Q: What does WC give for InAlO3 (C2/m) (+3% uniaxial strain along [001])?
A: The theoretical E_g^dir is 2.400 eV.

Task: estimate the PBEsol result for K2NiF4-type F4MgRb2.
Answer: electron effective mass m* 0.48 m₀

Q: What does LAK give for orthorhombic Mo3W4 (Fmmm) (+0.5% biaxial strain in the (001) plane)?
A: The mean atomic volume is 16.5 A^3/atom.

Q: What does MACE-MPA-0 (machine-learned potential) give for β′-AgZn (Pm-3m)?
A: The VRH shear modulus G is 19.88 GPa, the VRH Young's modulus is 55.44 GPa, the second-order elastic constant C11 is 93.00 GPa, the second-order elastic constant C12 is 84.51 GPa, the second-order elastic constant C44 is 47.83 GPa and the ΔE (vs. P4/mmm phase) is 0.00 meV per atom.
Experiment gives it a C11 of 101.9 GPa (ultrasonic pulse-echo data of Matsuo 1980) and a C44 of 54.8 GPa (ultrasonic pulse-echo data of Matsuo 1980).